We ran HSE06 hybrid DFT on trigonal cadmium zinc oxide CdZn7O8 (P3m1, no. 156) (-2% biaxial strain in the (11-20) plane) and found that its calculated Eg (direct) is 1.711 eV, its total energy per atom referenced to zero strain is 5.921 meV/atom and its avg. in-plane stress (+ = tension) is -3.551 GPa.
When tetragonal iron palladium silicide Fe3Pd4Si (I4/mmm, no. 139) is calculated with HSE06 hybrid DFT (remark: not the ground state), the net spin moment is 0.0 Bohr magnetons per atom.
We ran mBEEF on hexagonal V-Ni compound VNi7 (P-6m2, no. 187) and found that its average DOS within approximately ±0.2 eV of the Fermi level is 1.460 states/eV per atom.
When AlGaP2Te4Se4 (P1) (+1% uniaxial strain along [100], other dimensions held) is calculated with HSE06 hybrid DFT, the electron effective mass m* is 0.62 m_e.
We ran DFT-LDA on Ti2V2Si2C (Cm) (at 6 GPa) and found that its average DOS within approximately ±0.2 eV of the Fermi level is 0.671 states/eV per atom.
When tetragonal lutetium tin oxide LuSnO (P4/nmm, no. 129) (on the lattice of GdSnO) is calculated with HSE06 hybrid DFT, the average DOS within approximately ±0.2 eV of the Fermi level is 0.155 states/eV per atom.
We ran PBEsol+DMFT on orthorhombic Mn-Fe-Cd compound MnFeCd (Pnma, no. 62) and found that its largest screened d-shell local moment in the paramagnetic phase is 3.322 Bohr magnetons and its instantaneous d-shell moment (maximum over sites) is 3.507 Bohr magnetons.
When monoclinic Pb4S3Te (C2/m, no. 12) is calculated with PET-OMat-S (machine-learned potential), the formation energy is -0.5 eV per atom.
We ran GW (G₀W₀@r2SCAN) on hexagonal calcium arsenide (P6_3/mmc, no. 194) and found that its calculated bandgap is 2.4 eV.
When monoclinic CaSeF6 (C2/m, no. 12) is calculated with r2SCAN meta-GGA, the median photon energy hν for optical transitions is 9.073 eV.
We ran DFT (PBEsol) on monoclinic sodium gallium chromium oxide NaGaCr2O8 (C2/m, no. 12) (+1.2% biaxial strain in the (100) plane) and found that its V/N is 14 A^3/atom.
We ran DFT-LDA on a sheet of HfZrTi2Se8 and found that its workfunction is 5.6 eV.
We ran PET-MAD-S 1.6 (machine-learned potential) on rhombohedral radium nickel chloride RaNiCl6 (R-3m, no. 166) (on the lattice of RaPdCl6) and found that its c44 is 12.42 GPa, its VRH Poisson's ratio is 0.259, its vL (polycrystal) is 2.941 km s⁻¹, its polycrystalline transverse sound velocity is 1.678 km s⁻¹ and its elastic-constant Debye temperature TD is 184.9 K.
When carbon tetrafluoride phase II (at 8 GPa) is calculated with HSE06+D3, the lattice constant a is 7.749 Å, the length of lattice vector b is 3.785 Å, the unit cell dimension c is 7.368 Å, the mass per unit volume is 3.071 g/cm^3, the average nearest-neighbour interatomic distance is 1.319 Å and the shortest center-to-vertex distance in the F coordination polyhedron is 1.319 Å. As measured, CF4 (C2/c) has a = 8.435, b = 4.32, c = 8.48 Å (diffraction, on the paper's own axes).
When SrCF (C2/m) (-1.5% biaxial strain in the (001) plane) is calculated with evGW0@r2SCAN, the calculated Eg (direct) is 6.893 eV.
When Ag2InF5 (Cmcm) (+1% biaxial strain in the (010) plane, other dimensions held) is calculated with GW (G₀W₀@HSE06), the calculated Eg (direct) is 4.779 eV.
When rhombohedral Cu-Ni-Sn compound Cu2NiSn (R3m, no. 160) (at 10 GPa) is calculated with r2SCAN meta-GGA, the V/N is 13 A^3/atom. Experiment gives Cu2NiSn (Fm-3m) at ambient pressure a volume of 13.26 Å³/atom (diffraction).
We ran PET-OMAD-S (machine-learned potential) on trigonal tin lead silicide Sn3Pb2Si (P3m1, no. 156) and found that its min. optical phonon freq. at Γ (imag. as negative) is 13.68 cm⁻¹.
We ran HISS on hexagonal U-Rh-Al compound URhAl (P-62m, no. 189) (+2.25% uniaxial strain along [0001]) and found that its net spin moment is 0.7 Bohr magnetons per atom. Measurements on URhAl (P-62m) find a net moment of 0.35 μB/atom (at 2 K, by magnetometry, on a single crystal).
When rhombohedral Ag-Cu-Bi compound AgCu2Bi4 (R-3m, no. 166) is calculated with PET-OMat-S (machine-learned potential), the c44 is 16.83 GPa, the VRH Poisson's ratio is 0.424, the vL (polycrystal) is 2.603 km s⁻¹, the polycrystalline transverse sound velocity is 0.943 km s⁻¹ and the elastic-constant Debye temperature TD is 108.6 K.
When monoclinic P2TeS8 (C2/m, no. 12) is calculated with DFT-LDA, the calculated Eg (direct) is 0.619 eV.
We ran r2SCAN0 on trigonal B6NP4As (P3m1, no. 156) (at 2.5 GPa) and found that its calculated Eg (direct) is 1.907 eV.
We ran PET-OMat-S (machine-learned potential) on monoclinic iron bismuth fluoride FeBi2F8 (C2/m, no. 12) and found that its min. optical phonon freq. at Γ (imag. as negative) is 74.16 cm⁻¹.
When Pt3Te2 (R32) is calculated with PET-OMat-S (machine-learned potential), the min. optical phonon freq. at Γ (imag. as negative) is 82.89 cm⁻¹.
We ran PET-OMAD-S (machine-learned potential) on monoclinic Ge6Si5C3 (Cm, no. 8) and found that its elastic-constant Debye temperature TD is 490.9 K.
We ran r2SCAN+D3(BJ) on hexagonal krypton (P6_3/mmc, no. 194) and found that its electron effective mass m* is 0.47 m_e. In experiments on Kr (solid, Fm-3m), the electron mass is 0.5 m_e (from Wannier series of methyl iodide impurity, impurity absorption spectra).
When orthorhombic aluminum monoselenide (Pnnm, no. 58) is calculated with MN12-SX, the strong-absorption edge at α = 10 × 10⁴ cm⁻¹ is 3.381 eV, the 589 nm reflectivity is 21.56 %, the real refractive index (589 nm) is 2.734, the optical extinction coefficient at a wavelength of 589 nm is 0.000, the real refractive index (193 nm) is 2.535 and the optical extinction coefficient at a wavelength of 193 nm is 2.385.
We ran rVV10 on triclinic C4H6N4O3S2 (P-1, no. 2) and found that its electron effective mass m* is 2.69 m_e.
When tetragonal lead germanide PbGe3 (P-4m2, no. 115) is calculated with r2SCAN meta-GGA (remark: without LO-TO splitting), the highest-frequency Γ mode without LO–TO splitting is 244 cm⁻¹.
When tetragonal Sr3Ge2O7 (I4/mmm, no. 139) (+1.5% uniaxial strain along [110]) is calculated with r2SCAN meta-GGA, the electron effective mass m* is 0.36 m_e.
When SnTe2 (P63mc) is calculated with SevenNet-l3i5 (machine-learned potential) (remark: doubtful: it includes the strain energy of another functional's geometry), the formation energy is -0.1 eV per atom.
When orthorhombic Ir-Co-Ni compound IrCo3Ni (Imm2, no. 44) is calculated with HSE06 hybrid DFT, the average DOS within approximately ±0.4 eV of the Fermi level is 0.409 states/eV per atom and the maximum spin magnetic moment on a single atom is 2.152 Bohr magnetons.